{"formula": "BaSe4Sn2Sr", "sg": "P2/m", "case": "bismuth atom occupying a selenium lattice site (next to 1 Ba, 3 Sn and 2 Sr), sublattice concentration 1/16", "xc": "PBEsol", "a-axis lattice constant [Å]": 7.604, "b-axis lattice constant [Å]": 4.407, "c-axis lattice parameter [Å]": 7.593, "mean dopant–neighbour distance over the 6 closest atoms [Å]": 3.201, "volume change per atom [%]": 1.125}
{"formula": "BiFe2O6Sn", "sg": "R3", "xc": "r2SCAN", "remark": "not the ground state", "a-axis lattice constant [Å]": 5.452, "c-axis lattice parameter [Å]": 14.25}
{"formula": "BrI4Na5", "sg": "I4/mmm", "xc": "PBEsol", "average electron effective mass [m0]": 0.27}
{"formula": "(100) Sn2YZn surface", "sg": "P4/nmm", "case": "slab thickness = 8.6 Å", "xc": "r2SCAN", "⟨dNN⟩ [Å]": 2.843, "distance between the top and bottom atomic planes of the slab [Å]": 6.879, "shortest interatomic contact [Å]": 2.633}
{"formula": "Cu5PdZn6", "sg": "Cmmm", "case": "neutral carbon at an interstitial site, 36-site supercell", "xc": "r²SCAN+D3(BJ)", "DOS near EF (about ±0.4 eV) [states/eV per atom]": 0.258}
{"formula": "(11-20) AsAu2Ba2Sn surface", "sg": "P-6m2", "case": "slab thickness = 9.2 Å", "xc": "PBEsol", "electron work function [eV]": 3.45}
{"formula": "PbSnTe2", "sg": "Amm2", "case": "two-dimensional (2D) nanosheet, 1 ML", "xc": "PBEsol", "remark": "doubtful", "E_vac − E_VBM [eV]": 4.18}
{"formula": "AsIn4Sb3", "sg": "C2/m", "xc": "PBEsol", "bulk elastic modulus [GPa]": 59}
{"formula": "MgTe7Zn6", "sg": "R3m", "case": "neutral zinc vacancy (site 6 of 6), 42-atom supercell, referenced to the pure elements", "xc": "PET-MAD-S 1.6+D3(BJ) (machine-learned potential)", "ΔEf [eV]": 2.54}
{"formula": "HfN3Ti2", "sg": "P-1", "case": "neutral titanium vacancy (site 2 of 2), 24-atom supercell, referenced to the pure elements", "xc": "PBEsol", "ΔEf [eV]": 3.63}
{"formula": "Pb3SSeTe", "sg": "P3m1", "case": "bromine atom occupying a selenium lattice site (site 2 of 2), sublattice concentration 1/6", "xc": "r2SCAN", "substitution energy [eV]": 0.09}
{"formula": "(001) orthorhombic CKN surface", "sg": "Pmmn", "case": "slab thickness = 10.5 Å", "xc": "r²SCAN+rVV10", "calculated energy band gap [eV]": 5.19}
{"formula": "rock-salt SrS", "sg": "Fm-3m", "xc": "PBEsol", "average volume per atom [Å^3/atom]": 26.7, "observed": "volume 27.26 Å³/atom (diffraction)"}
{"formula": "Ge5Sn", "sg": "C2221", "case": "nitrogen atom occupying a germanium lattice site (site 2 of 4), sublattice concentration 1/20", "xc": "r²SCAN+SOC", "DOS near EF (about ±0.4 eV) [states/eV per atom]": 0.114}
{"formula": "Fe2LiNaP2", "sg": "P4mm", "xc": "r²SCAN+SOC", "DOS near EF (about ±0.4 eV) [states/eV per atom]": 0.522}
{"formula": "Fe3Ga", "sg": "Pm-3n", "case": "Si substituting for Ga, 1 in 8", "xc": "PBEsol", "a-axis lattice constant [Å]": 4.517, "mean dopant–neighbour distance over the 12 closest atoms [Å]": 2.487, "volume change per atom [%]": -0.794}
{"formula": "As2NiY2", "sg": "P63/mmc", "xc": "PBEsol", "C33 [GPa]": 132.1, "C44 [GPa]": 68.45, "νH": 0.276, "polycrystalline longitudinal elastic wave velocity vl [km/s]": 5.236, "isotropic aggregate VS [km/s]": 2.912, "θD from the mean sound velocity [K]": 355.6}
{"formula": "CdZn2SeTe2", "sg": "I-4m2", "xc": "HSEsol", "average electron effective mass [m0]": 0.10}
{"formula": "FLaS", "sg": "P-6m2", "case": "oxygen atom occupying a fluorine lattice site, sublattice concentration 1/18", "xc": "WC", "remark": "doubtful: it includes the strain energy of another functional's geometry", "substitution energy [eV]": 2.54}
{"formula": "Co2Cu5", "sg": "I4/mmm", "xc": "MACE-MPA-0 (machine-learned potential)", "bulk elastic modulus [GPa]": 141}
{"formula": "SrMnSn", "sg": "P4/nmm", "case": "neutral Sn vacancy, 24-atom cell, from the pure elements", "xc": "PBEsol", "ΔEf [eV]": 2.87}
{"formula": "α-IrLi2O3", "sg": "C2/m", "case": "hafnium atom occupying an iridium lattice site, sublattice concentration 1/6", "xc": "PBEsol", "substitution energy [eV]": -7.61}
{"formula": "MoN6Nb2Zr3", "sg": "P3m1", "case": "tantalum atom occupying a niobium lattice site (site 2 of 2), sublattice concentration 1/8", "xc": "r2SCAN", "substitution energy [eV]": 0.07}
{"formula": "MgAgCuIn", "sg": "F-43m", "case": "Zn substituting for In, 1 in 8", "xc": "r2SCAN", "a-axis lattice constant [Å]": 6.477, "mean dopant–neighbour distance over the 8 closest atoms [Å]": 2.679, "volume change per atom [%]": -1.433}
{"formula": "Cu2S2SeSn", "sg": "Cm", "case": "neutral tin antisite on the selenium site, 36-site supercell", "xc": "LDA", "calculated HOMO-LUMO gap [eV]": 0.000}
{"formula": "Ir3Ru3W2", "sg": "Pm", "case": "silver atom occupying an iridium lattice site (site 3 of 3), sublattice concentration 1/12", "xc": "r²SCAN+SOC", "remark": "doubtful: it includes the strain energy of another functional's geometry", "substitution energy [eV]": 2.38}
{"formula": "(110) CuInNbRh surface", "sg": "F-43m", "case": "slab thickness = 11.1 Å", "xc": "HISS", "remark": "doubtful: it includes the strain energy of another functional's geometry", "surface energy per unit area [J/m²]": 1.99}
{"formula": "CoIr7Rh8Ti8", "sg": "P2", "xc": "MACE-MPA-0 (machine-learned potential)", "E_f [eV atom⁻¹]": -0.68}
{"formula": "Ru4Si3Ti", "sg": "Pmmm", "xc": "HSEsol", "calculated energy band gap [eV]": 0.00}
{"formula": "(001) Pd4W surface", "sg": "I4/m", "case": "slab thickness = 9.6 Å", "xc": "MS1", "electron work function [eV]": 4.85}
{"formula": "(111) L12 Ir3Ti surface", "case": "slab thickness = 11.1 Å", "xc": "r²SCAN+rVV10", "electron work function [eV]": 5.15}
{"formula": "(10-10) LaNi3Si2 surface", "sg": "P63/mmc", "case": "slab thickness = 3.4 Å", "xc": "PBEsol", "DOS near EF (about ±0.2 eV) [states/eV per atom]": 1.030}